DFT results

Experimentally, MgTe (P63mc) at ambient pressure has a volume of 32.42 Å³/atom (diffraction). According to r2SCAN+SOC, wurtzite MgTe (P63mc) (at 3 GPa) has a volume of 32 Å³/atom. According to DFT (r2SCAN), ordered In0.25Al0.75As (P2/m) has a shortest As–neighbor distance in the first coordination shell of 2.569 Å and a d_max from As to its first coordination shell of 2.831 Å. According to TPSS, W2NbCN2 (Cm) (Cm order with 67% unlike pairs) (remark: doubtful: it includes the strain energy of another functional's geometry) has an E_form of -0.4 eV/atom. According to PET-MAD-S 1.6 (machine-learned potential), Cs3Cl2Br (P-6m2) (remark: without LO-TO splitting) has a highest phonon wavenumber at q = 0 (without LO–TO splitting) of 149 cm⁻¹. At the DFT (r2SCAN) level, ordered Ta0.5Nb0.5N (P-6m2) (at 6 GPa) shows a volume of 11 Å³/atom. According to DFT (LDA), SnReSeTe3 (P3m1) (remark: doubtful: it includes the strain energy of another functional's geometry) has an E_form of 0.1 eV/atom. At the DFT-PBEsol level, CuZnO2 (R-3m) shows a net spin moment of 0.2 μB per atom. According to DFT (r2SCAN), CoAgCuPd (P3m1) has an electronic DOS in a window of about ±0.4 eV centered on the Fermi energy of 0.697 states/eV per atom, a spin polarisation of the electronic states near the Fermi level of -58.25 % and a maximum atom-resolved spin moment of 2.028 Bohr magnetons.